Relaxed structures from a DFT study of Ta on Si's site in ZrSiO4 (I41/amd)

They can include metastable forms and reference structures, such as a clean host or a free molecule. Learned potentials proposed many of the starting structures, and made any amorphous part.

A periodic cell (O64Si15TaZr16, charge -2, atomic moments summing to 0.7 μB), relaxed in r2SCAN with forces of up to 0.19 eV/Å left:
96
Lattice="6.6226 -6.6226 5.988 6.6226 6.6226 5.988 -6.6226 -6.6226 5.988" pbc="T T T"
O 1.271 -1.862 2.617
O -1.114 -1.465 2.657
O 0.998 0.286 3.67
Zr 2.958 1.569 3.667
Si 0.133 -1.375 3.773
O 3.424 -0.506 4.123
O 3.364 -2.933 4.207
O 0.138 -2.769 4.776
O -0.531 -0.533 5.082
Zr 0.042 -4.877 5.225
Si 3.334 -1.675 5.23
O -4.471 -4.92 5.607
O -2.049 -4.956 5.655
O 2.136 -4.99 5.679
O 4.586 -5.004 5.705
O 2.076 1.653 5.69
O 4.566 1.64 5.751
O 4.533 -1.661 6.328
O 2.096 -1.598 6.282
Si -3.279 -4.973 6.712
Zr -0.051 -1.672 6.741
Zr 6.625 -1.608 6.694
Si 3.311 1.664 6.737
Zr 6.672 4.922 6.726
Si 3.353 -4.971 6.759
O 6.891 -6.276 6.991
O 6.729 -3.643 7.024
O 0.002 -6.178 7.146
O 0.006 -3.76 7.141
O 6.615 2.861 7.148
O 6.628 0.433 7.189
O -3.352 -6.232 7.731
O 3.36 -6.173 7.85
O -3.313 -3.769 7.788
O 3.324 -3.737 7.804
O 3.302 0.452 7.832
O 3.313 2.889 7.816
Zr -3.306 -8.32 8.224
Si -0.047 -4.973 8.237
Zr 3.311 -1.65 8.223
Si 6.643 1.669 8.233
Zr 3.389 -8.259 8.251
Ta 6.873 -4.968 8.37
O -1.183 -8.279 8.612
O 1.271 -8.237 8.662
O -1.223 -1.699 8.669
O 1.243 -1.703 8.659
O 5.401 -1.655 8.671
O 7.835 -1.64 8.662
O -1.267 -4.961 9.293
O 1.2 -4.964 9.29
O 5.427 1.705 9.307
O 7.864 1.654 9.306
O 5.357 -4.822 9.5
Si 0.021 -8.263 9.694
Si 0.013 -1.676 9.712
Si 6.623 -1.62 9.747
Zr 3.342 1.669 9.72
Zr 3.276 -4.957 9.791
Zr 9.953 1.622 9.752
O 3.375 -9.476 10.137
O 3.311 -2.866 10.137
O 3.335 -7.051 10.198
O 9.884 -2.911 10.16
O 9.973 -0.463 10.177
O 3.334 -0.426 10.161
O -0.007 -9.492 10.735
O 0.015 -0.434 10.734
O -0.011 -7.055 10.783
O 0.01 -2.883 10.794
O 6.63 -2.811 10.847
O 6.64 -0.374 10.788
Zr 0.044 -11.59 11.196
Si 3.324 -8.288 11.249
Zr -0.093 -4.963 11.193
Si 3.34 -1.661 11.216
Si 9.951 -1.698 11.233
Zr 6.564 -5.042 11.29
O 2.029 -4.979 11.676
O 4.454 -4.943 11.722
O 2.062 -8.26 12.266
O 2.119 -1.72 12.266
O 4.55 -1.666 12.287
O 11.181 -1.694 12.3
O 8.752 -1.636 12.324
O 4.449 -8.436 12.403
Zr 6.65 -1.641 12.709
Si 3.239 -4.995 12.762
O 6.627 -3.744 13.179
O 6.684 -6.227 13.259
O 3.274 -6.225 13.82
O 3.293 -3.787 13.841
Zr 3.295 -8.336 14.249
Si 6.641 -4.958 14.241
O 5.413 -4.974 15.305
O 7.864 -4.923 15.308

A periodic cell (O64Si15TaZr16, charge -3, atomic moments summing to 1.5 μB), relaxed in r2SCAN with forces of up to 0.35 eV/Å left:
96
Lattice="6.6226 -6.6226 5.988 6.6226 6.6226 5.988 -6.6226 -6.6226 5.988" pbc="T T T"
O -1.237 -1.665 2.686
O 1.199 -1.682 2.663
Zr 2.897 1.753 3.658
Si -0.008 -1.689 3.753
O 3.333 -2.845 4.183
O 3.269 -0.401 4.175
O 0.015 -2.942 4.79
O -0.004 -0.505 4.861
Zr 0.034 -5.07 5.214
Si 3.328 -1.613 5.244
O -4.46 -5.046 5.602
O -2.048 -4.985 5.661
O 2.114 -4.946 5.682
O 4.55 -4.9 5.682
O 2.078 1.649 5.707
O 4.577 1.672 5.77
O 2.128 -1.677 6.331
O 4.555 -1.635 6.315
Si -3.282 -4.953 6.716
Zr 0.027 -1.675 6.717
Zr 6.679 -1.671 6.731
Si 3.315 1.639 6.743
Zr 6.61 4.944 6.683
Si 3.339 -4.963 6.754
O 6.572 -6.272 6.978
O 6.963 -3.714 6.972
O 0.001 -6.178 7.136
O -0.002 -3.764 7.145
O 6.616 0.429 7.147
O 6.628 2.875 7.189
O -3.331 -3.679 7.712
O -3.359 -6.151 7.796
O 3.322 -6.208 7.787
O 3.346 -3.765 7.847
O 3.317 0.411 7.818
O 3.296 2.851 7.838
Zr 3.301 -8.292 8.221
Si -0.045 -4.968 8.24
Si 6.64 1.629 8.222
Zr -3.346 -8.207 8.265
Zr 3.397 -1.687 8.254
Ta 6.915 -5.024 8.419
O 5.507 -1.879 8.644
O -1.182 -1.664 8.605
O 7.89 -1.467 8.597
O -1.235 -8.229 8.666
O 1.234 -8.233 8.661
O 1.276 -1.717 8.651
O -1.26 -4.986 9.301
O 1.209 -4.98 9.279
O 5.424 1.595 9.301
O 7.859 1.647 9.302
O 5.346 -5.089 9.493
Si 0.001 -8.261 9.711
O 7.612 -3.563 9.72
Si 0.026 -1.689 9.683
Zr 3.334 1.632 9.723
Zr 3.295 -4.983 9.793
Si 6.757 -1.986 9.765
Zr 9.951 1.692 9.751
O 3.31 -7.077 10.128
O 10.049 -2.798 10.102
O 3.385 -0.465 10.131
O 3.329 -9.517 10.165
O 3.317 -2.885 10.208
O 9.974 -0.373 10.203
O -0.01 -9.504 10.725
O 0.005 -0.457 10.711
O 0.007 -7.06 10.797
O -0.012 -2.892 10.777
O 6.762 -0.567 10.758
O 6.027 -2.785 11.087
Zr 0.034 -11.599 11.225
Si 3.341 -8.277 11.211
Zr -0.084 -4.984 11.198
Si 9.941 -1.639 11.215
Zr 6.571 -4.881 11.273
Si 3.315 -1.642 11.251
O 2.034 -4.961 11.675
O 4.458 -5.005 11.733
O 4.553 -8.262 12.279
O 2.124 -8.206 12.26
O 2.052 -1.652 12.265
O 8.705 -1.727 12.269
O 11.137 -1.671 12.311
O 4.429 -1.475 12.414
Zr 6.555 -1.646 12.727
Si 3.238 -4.939 12.764
O 6.632 -6.196 13.181
O 6.687 -3.707 13.27
O 3.29 -6.146 13.843
O 3.27 -3.703 13.815
Zr 3.311 -8.236 14.206
Si 6.641 -4.982 14.247
O 5.403 -4.967 15.298
O 7.867 -5.018 15.309

A periodic cell (O64Si15TaZr16, charge -4, atomic moments summing to 0.7 μB), relaxed in r2SCAN with forces of up to 0.12 eV/Å left:
96
Lattice="6.6226 -6.6226 5.988 6.6226 6.6226 5.988 -6.6226 -6.6226 5.988" pbc="T T T"
O 1.243 -1.629 2.697
O -1.223 -2.327 2.88
Si 0.009 -1.776 3.746
Zr 3.324 1.636 3.787
O 3.373 -2.885 4.18
O 3.373 -0.452 4.171
O -0.121 -0.509 4.777
O 0.245 -2.899 4.896
Zr -0.076 -4.978 5.195
Si 3.343 -1.659 5.239
O -4.44 -4.901 5.468
O -1.972 -4.867 5.472
O 2.126 -4.947 5.627
O 4.554 -5.047 5.683
O 2.129 1.657 5.733
O 4.571 1.678 5.675
O 2.128 -1.601 6.308
O 4.557 -1.613 6.299
Si 3.303 -4.95 6.728
Zr 0.025 -1.676 6.709
Zr 6.637 -1.649 6.664
Zr 6.644 5.135 6.72
Si 3.362 1.686 6.772
O 6.433 -3.637 6.985
O 0.006 -6.173 7.143
Si -4.3 -5.119 7.077
O 6.706 0.439 7.102
O 6.779 2.877 7.074
O 0.023 -3.719 7.192
O -3.291 -6.227 7.813
O 3.136 -6.124 7.829
O -3.525 -3.807 7.839
O 3.339 -3.696 7.766
O 3.397 0.439 7.801
O 3.356 2.914 7.809
O 5.529 -6.87 7.893
Ta 6.631 -5.301 7.963
Zr -3.278 -8.262 8.221
Zr 3.553 -8.203 8.229
Si -0.008 -4.958 8.22
Zr 3.34 -1.616 8.237
Si 6.724 1.674 8.154
O -1.169 -8.241 8.61
O 1.298 -8.19 8.596
O -1.216 -1.659 8.637
O 7.849 -1.678 8.616
O 1.234 -1.605 8.629
O 5.412 -1.642 8.669
O 5.492 1.58 9.177
O -1.23 -4.957 9.283
O 1.208 -4.935 9.299
O 7.914 1.657 9.255
O 7.875 -5.13 9.515
O 5.34 -4.742 9.484
Si 0.078 -8.195 9.651
Si 6.651 -1.672 9.707
Si 0.012 -1.634 9.701
Zr 9.95 1.626 9.743
Zr 3.361 -4.934 9.752
Zr 3.454 1.715 9.779
O 3.198 -9.446 10.112
O 9.93 -2.896 10.133
O 9.963 -0.471 10.128
O 3.353 -0.428 10.139
O 3.46 -7.039 10.167
O 3.281 -2.844 10.155
O 0.053 -9.411 10.7
O 0.025 -6.996 10.738
O 0.037 -2.872 10.725
O 6.715 -2.863 10.803
O 6.686 -0.452 10.773
O -0.001 -0.418 10.768
Zr 0.065 -11.506 11.105
Si 3.337 -8.286 11.206
Zr 6.615 -4.972 11.2
Zr 0.039 -4.91 11.199
Si 9.955 -1.683 11.203
Si 3.356 -1.626 11.225
O 2.132 -4.991 11.63
O 4.55 -4.966 11.743
O 11.185 -1.774 12.229
O 4.542 -8.376 12.292
O 2.114 -8.238 12.267
O 4.595 -1.684 12.266
O 2.162 -1.618 12.311
O 8.758 -1.635 12.273
Zr 6.701 -1.637 12.701
Si 3.308 -4.989 12.753
O 6.621 -6.201 13.104
O 6.65 -3.731 13.131
O 3.293 -6.228 13.794
O 3.298 -3.757 13.807
Zr 3.313 -8.373 14.187
Si 6.656 -4.974 14.172
O 5.401 -4.978 15.212
O 7.897 -5.006 15.189

A periodic cell (O64Si15TaZr16, charge -5), relaxed in r2SCAN with forces of up to 0.16 eV/Å left:
96
Lattice="6.6226 -6.6226 5.988 6.6226 6.6226 5.988 -6.6226 -6.6226 5.988" pbc="T T T"
O -1.207 -1.607 2.646
O 1.238 -1.614 2.692
Zr 3.246 1.696 3.527
Si -0.004 -1.675 3.732
O 1.271 1.206 3.703
O 3.386 -0.446 4.114
O 3.341 -2.894 4.168
O -0.035 -2.936 4.757
O -0.106 -0.536 4.876
Zr -0.091 -5.072 5.207
Si 3.338 -1.635 5.204
O 4.446 -5.068 5.541
O -2.18 -5.035 5.6
O -4.548 -4.853 5.556
O 2.042 -5.009 5.656
O 4.569 1.703 5.697
O 2.051 1.753 5.835
O 2.081 -1.635 6.241
O 4.527 -1.592 6.298
Si 3.303 -4.978 6.682
O 6.214 -3.69 6.702
Zr -0.042 -1.717 6.712
Si 3.348 1.694 6.74
Zr 6.651 5.107 6.707
Si -3.466 -4.922 6.812
Zr 6.663 -1.707 6.883
O 6.696 -6.14 6.996
O -0.02 -6.202 7.128
O 0.031 -3.788 7.103
O 6.598 0.504 7.086
O 6.649 2.947 7.182
O -3.125 -6.296 7.69
O -2.733 -3.714 7.672
O 3.361 -3.735 7.722
O 3.37 -6.182 7.768
O 3.328 0.46 7.806
O 3.388 2.907 7.834
Zr -3.273 -8.273 8.221
Zr 3.333 -8.263 8.198
Si 0.032 -4.981 8.21
Ta 7.163 -4.427 8.208
Zr 3.321 -1.627 8.18
Si 6.619 1.686 8.189
O -1.187 -8.263 8.587
O 1.259 -8.207 8.564
O -1.22 -1.696 8.611
O 1.218 -1.701 8.599
O 5.3 -1.474 8.708
O 7.882 -1.07 8.72
O 1.294 -4.955 9.219
O -1.152 -5 9.311
O 5.398 1.626 9.27
O 7.811 1.682 9.298
O 5.453 -4.902 9.406
Si 6.682 -1.823 9.577
Si 0.044 -8.251 9.655
Zr 3.452 -4.948 9.693
Si -0.004 -1.703 9.67
Zr 9.885 1.608 9.691
Zr 3.308 1.659 9.736
O 3.338 -9.461 10.12
O 3.303 -7.04 10.124
O 3.303 -2.867 10.106
O 9.932 -2.884 10.14
O 3.224 -0.435 10.149
O 10.009 -0.448 10.135
O 0.097 -9.558 10.542
O 0.053 -7.038 10.711
O 0.001 -0.461 10.699
O 0.027 -2.888 10.767
O 6.756 -2.906 10.834
O 6.567 -0.537 10.799
Zr -0.063 -11.598 11.126
Si 3.313 -8.252 11.199
Zr -0.013 -4.984 11.19
Si 3.309 -1.666 11.193
Si 9.975 -1.657 11.193
Zr 6.623 -5.043 11.259
O 2.087 -4.949 11.62
O 4.513 -4.978 11.689
O 4.543 -1.752 12.233
O 2.084 -8.308 12.251
O 4.521 -8.211 12.258
O 2.11 -1.667 12.283
O 11.185 -1.665 12.269
O 8.763 -1.638 12.268
Zr 6.637 -1.668 12.647
Si 3.271 -4.98 12.719
O 6.598 -6.228 13.146
O 6.577 -3.749 13.16
O 3.275 -6.196 13.777
O 3.277 -3.756 13.788
Zr 3.195 -8.404 14.192
Si 6.61 -4.989 14.187
O 5.37 -5.009 15.226
O 7.851 -5.022 15.212

A periodic cell (O64Si15TaZr16, charge -2, atomic moments summing to 0.7 μB), relaxed in r2SCAN with forces of up to 0.20 eV/Å left:
96
Lattice="6.6226 -6.6226 5.988 6.6226 6.6226 5.988 -6.6226 -6.6226 5.988" pbc="T T T"
O -1.227 -1.666 2.682
O 1.207 -1.673 2.674
Zr 2.942 1.74 3.66
Si -0.006 -1.697 3.758
O 3.343 -2.852 4.187
O 3.255 -0.402 4.172
O 0.013 -2.943 4.799
O 0 -0.506 4.858
Zr 0.036 -5.065 5.224
Si 3.322 -1.616 5.243
O -4.477 -5.023 5.607
O -2.056 -4.983 5.651
O 2.129 -4.949 5.68
O 4.579 -4.932 5.703
O 2.072 1.655 5.686
O 4.568 1.674 5.762
O 2.123 -1.682 6.334
O 4.553 -1.623 6.31
Si -3.284 -4.966 6.711
Zr 0.024 -1.677 6.722
Zr 6.668 -1.615 6.725
Si 3.306 1.644 6.736
Zr 6.62 4.912 6.693
Si 3.347 -4.968 6.759
O 6.719 -6.297 7.026
O 6.885 -3.665 6.988
O -0.004 -6.179 7.138
O -0.005 -3.761 7.147
O 6.611 0.446 7.147
O 6.632 2.875 7.192
O -3.356 -3.705 7.727
O -3.317 -6.169 7.787
O 3.324 -6.204 7.802
O 3.354 -3.767 7.85
O 3.305 0.416 7.813
O 3.289 2.853 7.834
Zr 3.304 -8.29 8.22
Si -0.053 -4.967 8.237
Si 6.64 1.636 8.233
Zr -3.333 -8.225 8.26
Zr 3.385 -1.681 8.251
Ta 6.866 -4.972 8.367
O 5.501 -1.855 8.643
O -1.188 -1.66 8.612
O 7.888 -1.456 8.602
O -1.229 -8.241 8.668
O 1.237 -8.233 8.658
O 1.267 -1.7 8.661
O -1.271 -4.979 9.295
O 1.197 -4.979 9.286
O 5.421 1.601 9.305
O 7.858 1.648 9.309
O 5.354 -5.115 9.501
Si 0.007 -8.264 9.711
O 7.612 -3.596 9.652
Si 0.017 -1.677 9.693
Zr 3.335 1.636 9.718
Zr 3.27 -4.982 9.79
Si 6.751 -1.949 9.759
Zr 9.948 1.683 9.752
O 3.309 -7.073 10.136
O 10.039 -2.81 10.107
O 3.373 -0.464 10.135
O 3.327 -9.513 10.161
O 3.326 -2.889 10.199
O 9.982 -0.383 10.197
O 0.012 -9.508 10.73
O -0.014 -0.448 10.736
O 0.004 -7.058 10.795
O -0.012 -2.886 10.781
O 6.757 -0.552 10.766
O 6.084 -2.788 11.072
Zr 0.038 -11.596 11.193
Si 3.335 -8.279 11.215
Zr -0.098 -4.976 11.192
Si 3.318 -1.65 11.248
Si 9.952 -1.643 11.218
Zr 6.558 -4.898 11.292
O 2.026 -4.963 11.673
O 4.449 -4.995 11.723
O 4.545 -8.273 12.287
O 2.115 -8.219 12.266
O 2.057 -1.674 12.266
O 8.715 -1.72 12.27
O 11.152 -1.66 12.313
O 4.443 -1.505 12.403
Zr 6.567 -1.644 12.728
Si 3.233 -4.945 12.762
O 6.621 -6.195 13.175
O 6.68 -3.713 13.26
O 3.287 -6.153 13.84
O 3.265 -3.715 13.82
Zr 3.313 -8.242 14.212
Si 6.635 -4.982 14.241
O 5.407 -4.967 15.303
O 7.858 -5.021 15.308

A periodic cell (O64Si15TaZr16, charge -5), relaxed in r2SCAN with forces of up to 0.16 eV/Å left:
96
Lattice="6.6226 -6.6226 5.988 6.6226 6.6226 5.988 -6.6226 -6.6226 5.988" pbc="T T T"
O 1.255 -1.678 2.718
O -1.246 -2.359 2.95
Si 0.014 -1.79 3.756
Zr 3.316 1.634 3.769
O 3.387 -2.888 4.19
O 3.365 -0.454 4.169
O -0.108 -0.514 4.78
O 0.264 -2.902 4.915
Zr -0.07 -4.978 5.191
Si 3.341 -1.657 5.24
O -4.42 -4.938 5.462
O -1.959 -4.842 5.464
O 2.127 -4.946 5.625
O 4.551 -5.058 5.69
O 2.125 1.657 5.725
O 4.567 1.676 5.668
O 2.126 -1.597 6.308
O 4.549 -1.595 6.303
Si 3.3 -4.948 6.731
Zr 0.025 -1.673 6.712
Zr 6.635 -1.666 6.665
Zr 6.666 5.215 6.722
Si 3.36 1.69 6.764
O 6.388 -3.602 6.997
O 0.005 -6.168 7.14
Si -4.357 -5.175 7.075
O 6.717 0.439 7.101
O 6.768 2.879 7.078
O 0.031 -3.716 7.198
O -3.286 -6.234 7.817
O 3.119 -6.12 7.829
O -3.562 -3.827 7.834
O 3.334 -3.69 7.761
O 3.393 0.446 7.797
O 3.367 2.919 7.799
O 5.481 -6.907 7.947
Ta 6.61 -5.333 7.935
Zr -3.283 -8.266 8.221
Zr 3.585 -8.192 8.23
Si -0.007 -4.956 8.222
Zr 3.342 -1.61 8.236
Si 6.729 1.673 8.151
O -1.168 -8.233 8.606
O 1.298 -8.175 8.587
O -1.217 -1.66 8.632
O 7.849 -1.676 8.622
O 1.236 -1.596 8.622
O 5.404 -1.623 8.685
O 5.499 1.557 9.177
O -1.236 -4.949 9.274
O 1.208 -4.939 9.299
O 7.92 1.661 9.255
O 7.871 -5.116 9.492
O 5.327 -4.761 9.492
Si 0.08 -8.174 9.644
Si 6.65 -1.67 9.708
Si 0.015 -1.629 9.698
Zr 9.961 1.62 9.742
Zr 3.365 -4.934 9.757
Zr 3.458 1.722 9.776
O 3.163 -9.45 10.113
O 9.938 -2.899 10.13
O 9.961 -0.473 10.123
O 3.36 -0.426 10.139
O 3.456 -7.041 10.177
O 3.284 -2.841 10.152
O 0.056 -9.39 10.689
O 0.02 -6.973 10.725
O 0.054 -2.875 10.702
O 0.005 -0.401 10.746
O 6.711 -2.865 10.798
O 6.697 -0.453 10.777
Zr 0.079 -11.476 11.14
Si 3.333 -8.294 11.205
Zr 6.611 -4.976 11.182
Zr 0.038 -4.894 11.207
Si 9.962 -1.683 11.2
Si 3.368 -1.625 11.223
O 2.135 -4.984 11.635
O 4.553 -4.967 11.752
O 11.192 -1.754 12.222
O 4.544 -8.391 12.285
O 2.12 -8.24 12.272
O 4.612 -1.687 12.256
O 2.184 -1.626 12.316
O 8.758 -1.644 12.261
Zr 6.709 -1.64 12.701
Si 3.31 -4.994 12.757
O 6.621 -6.198 13.104
O 6.652 -3.729 13.129
O 3.294 -6.237 13.792
O 3.305 -3.764 13.813
Zr 3.306 -8.399 14.18
Si 6.659 -4.97 14.175
O 5.4 -4.971 15.209
O 7.907 -4.996 15.18

A periodic cell (O168Si41TaZr42, charge +1), relaxed in r2SCAN with forces of up to 0.11 eV/Å left:
252
Lattice="-13.2452 0 5.988 -6.6226 -13.2452 0 3.3113 3.3113 14.9701" pbc="T T T"
O -4.534 -8.256 0.311
Si -3.309 -4.966 0.746
O -6.629 -12.934 1.023
O -6.628 -10.243 1.019
O -9.92 -12.806 1.83
O -3.314 -6.186 1.819
O -3.305 -3.747 1.82
Ta -6.626 -11.587 2.245
Zr -3.308 -1.657 2.247
Si -6.62 -4.931 2.25
O -7.841 -8.293 2.661
O -5.408 -8.292 2.66
O -5.396 -1.644 2.674
O -1.214 -1.641 2.663
O -12.069 -11.589 3.324
O -7.839 -4.956 3.319
O -5.401 -4.953 3.318
O -7.97 -11.59 3.47
Si -6.624 -8.28 3.739
Zr -9.932 -4.969 3.741
Zr -3.31 -4.965 3.741
Si -6.617 -1.651 3.746
Zr -10.043 -11.589 3.801
O -9.953 -9.501 4.18
O -9.928 -7.062 4.167
O -3.321 -7.06 4.164
O -9.921 -2.876 4.162
O -3.302 -2.871 4.165
O -3.328 -0.432 4.179
O -13.252 -9.513 4.816
O -6.624 -9.523 4.798
O -13.246 -7.079 4.814
O -6.624 -7.066 4.814
O -6.617 -2.872 4.816
O -6.624 -0.432 4.821
O 0.002 -0.412 4.8
Si -9.938 -8.276 5.246
Zr -13.244 -5.011 5.228
Zr -6.623 -4.963 5.236
Si -9.928 -1.658 5.234
Si -3.311 -1.657 5.245
Zr -13.282 -11.596 5.255
Zr -6.623 -11.59 5.365
O -17.813 -11.589 5.681
O -15.361 -11.591 5.669
O -11.182 -11.588 5.69
O -8.732 -11.587 5.729
O -11.155 -4.972 5.662
O -8.715 -4.968 5.662
O -4.532 -4.964 5.658
O -2.091 -4.962 5.658
O -15.341 -8.29 6.312
O -11.156 -8.274 6.319
O -8.714 -8.285 6.314
O -4.536 -8.286 6.31
O -11.152 -1.675 6.301
O -4.53 -1.661 6.317
O -8.714 -1.648 6.313
O -2.086 -1.646 6.312
Si -16.575 -11.59 6.744
Zr -13.248 -8.294 6.74
Zr -6.627 -8.263 6.742
Si -9.935 -4.968 6.735
Si -3.311 -4.963 6.729
Zr -13.239 -1.765 6.682
Zr -6.621 -1.661 6.74
Si -9.96 -11.586 6.772
O -13.247 -10.379 7.168
O -6.622 -10.37 7.188
O -13.248 -6.215 7.161
O -6.627 -6.187 7.155
O -13.243 -3.79 7.16
O -6.629 -3.75 7.155
O -6.624 0.431 7.168
O 0.002 0.438 7.189
O -16.583 -10.372 7.819
O -9.958 -10.364 7.835
O -9.934 -6.185 7.809
O -3.313 -6.183 7.798
O -9.938 -3.747 7.807
O -3.31 -3.744 7.802
O -9.957 0.438 7.819
O -3.336 0.436 7.833
Si -13.218 -11.597 8.238
Zr -16.557 -8.275 8.232
Zr -9.94 -8.273 8.242
Zr -3.311 -8.275 8.223
Si -13.245 -5.005 8.239
Si -6.627 -4.967 8.229
Zr -9.93 -1.659 8.234
Zr -3.312 -1.651 8.238
Si 0.007 1.656 8.268
O -12.027 -1.642 8.649
O -14.47 -8.291 8.661
O -12.03 -8.286 8.663
O -7.844 -8.276 8.656
O -5.406 -8.276 8.655
O -7.843 -1.655 8.659
O -5.405 -1.657 8.658
O -1.215 -1.656 8.654
O -14.432 -11.592 9.314
O -12.009 -11.591 9.316
O -14.465 -4.981 9.306
O -12.026 -4.982 9.307
O -7.845 -4.967 9.302
O -5.406 -4.967 9.295
O -1.218 1.656 9.321
O 1.234 1.657 9.315
O -18.527 -11.591 9.458
Zr -9.927 -11.584 9.746
Si -13.25 -8.286 9.734
Si -6.625 -8.277 9.729
Zr -9.934 -4.964 9.73
Zr -3.311 -4.952 9.71
Si -13.242 -1.655 9.729
Si -6.623 -1.653 9.732
Si 0.003 -1.655 9.729
Zr -16.453 -11.59 9.791
O -3.316 -7.049 10.135
O -3.31 -2.863 10.146
O -16.542 -9.5 10.166
O -9.93 -9.492 10.166
O -9.937 -7.054 10.156
O -9.94 -2.872 10.153
O -9.913 -0.434 10.167
O -3.304 -0.428 10.159
O -13.245 -9.503 10.81
O -6.624 -9.497 10.804
O -13.25 -7.064 10.804
O -6.627 -7.058 10.802
O -13.243 -2.869 10.802
O -6.625 -2.872 10.803
O -6.621 -0.433 10.805
O 0.005 -0.436 10.801
Si -16.557 -8.274 11.229
Si -9.937 -8.27 11.231
Si -3.32 -8.273 11.188
Zr -13.244 -4.973 11.226
Zr -6.625 -4.962 11.219
Si -9.93 -1.658 11.233
Si -3.308 -1.649 11.225
Zr -6.585 1.654 11.244
Zr 0.01 1.653 11.235
O -8.715 -4.966 11.648
O -4.534 -4.933 11.622
O -2.089 -4.934 11.622
O -17.757 -11.593 11.718
O -15.306 -11.593 11.675
O -11.154 -4.964 11.651
O -4.514 1.665 11.661
O -2.078 1.667 11.661
O -15.34 -8.27 12.303
O -11.154 -8.271 12.305
O -8.716 -8.269 12.303
O -4.537 -8.274 12.27
O -8.712 -1.663 12.306
O -11.154 -1.647 12.301
O -4.528 -1.644 12.297
O -2.088 -1.647 12.298
Zr -13.246 -8.278 12.726
Zr -6.642 -8.275 12.717
Si -9.933 -4.966 12.721
Si -3.312 -4.935 12.685
Zr -13.242 -1.671 12.73
Zr -6.62 -1.658 12.725
Zr 0.003 -1.658 12.72
Si -3.294 1.673 12.732
Si -9.902 1.653 12.756
O -13.242 -6.185 13.142
O -6.614 -6.189 13.146
O -13.241 -3.748 13.144
O -6.627 -3.748 13.141
O 0.001 0.436 13.146
O -13.226 -10.37 13.154
O -6.605 -10.366 13.151
O -6.601 0.435 13.153
O -3.314 -6.166 13.726
O -16.521 -10.369 13.815
O -9.922 -10.355 13.802
O -9.93 -6.185 13.795
O -9.933 -3.749 13.795
O -3.31 -3.718 13.771
O -9.897 0.43 13.82
O -3.3 0.452 13.799
Zr -3.321 -8.276 14.094
Zr -9.94 -8.269 14.223
Si -13.241 -4.969 14.217
Si -6.625 -4.965 14.214
Zr -9.926 -1.665 14.226
Zr -3.307 -1.616 14.209
Si -6.604 1.655 14.225
Si 0.005 1.654 14.219
O -14.467 -8.276 14.643
O -12.027 -8.274 14.649
O -7.837 -8.276 14.647
O -12.023 -1.658 14.643
O -7.834 -1.663 14.646
O -5.394 -1.656 14.645
O -1.218 -1.65 14.643
O -5.382 -8.277 14.662
O -14.463 -4.966 15.283
O -12.023 -4.967 15.29
O -7.839 -4.974 15.293
O -5.401 -4.948 15.281
O 1.229 1.634 15.285
O -7.823 1.653 15.296
O -5.387 1.658 15.299
O -1.21 1.666 15.296
Si -13.25 -8.278 15.717
Si -6.624 -8.278 15.722
Zr -9.933 -4.968 15.714
Zr -3.313 -4.857 15.658
Si -6.614 -1.659 15.717
Zr -9.913 1.641 15.719
Zr -3.302 1.672 15.724
O -16.56 -9.504 16.133
O -9.946 -9.491 16.146
O -9.947 -7.056 16.144
O -9.93 -2.886 16.14
O -3.309 -2.834 16.14
O -9.929 -0.452 16.144
O -3.307 -0.408 16.145
O -13.251 -9.497 16.791
O -13.254 -7.059 16.791
O -6.611 -7.061 16.8
O -13.243 -2.874 16.788
O -6.612 -2.879 16.791
O -6.615 -0.441 16.791
Si -9.97 -8.273 17.213
Zr -13.244 -4.964 17.206
Zr -6.625 -4.965 17.215
Si -9.93 -1.67 17.214
Zr -6.609 1.651 17.211
O -11.154 -4.977 17.638
O -8.713 -4.979 17.641
O -11.146 1.622 17.623
O -8.702 1.621 17.62
O -4.524 1.665 17.645
O -15.347 -8.274 18.257
O -11.181 -8.277 18.29
O -11.15 -1.673 18.287
O -8.711 -1.677 18.287
Zr -13.251 -8.278 18.704
Si -9.936 -4.985 18.709
Si -9.924 1.624 18.685
O -13.26 -6.191 19.136
O -13.237 -3.748 19.129
O -6.632 2.879 19.137
O -9.928 2.857 19.721
O -9.925 0.404 19.765
Si -13.244 -4.966 20.203
O -12.022 -1.661 20.632
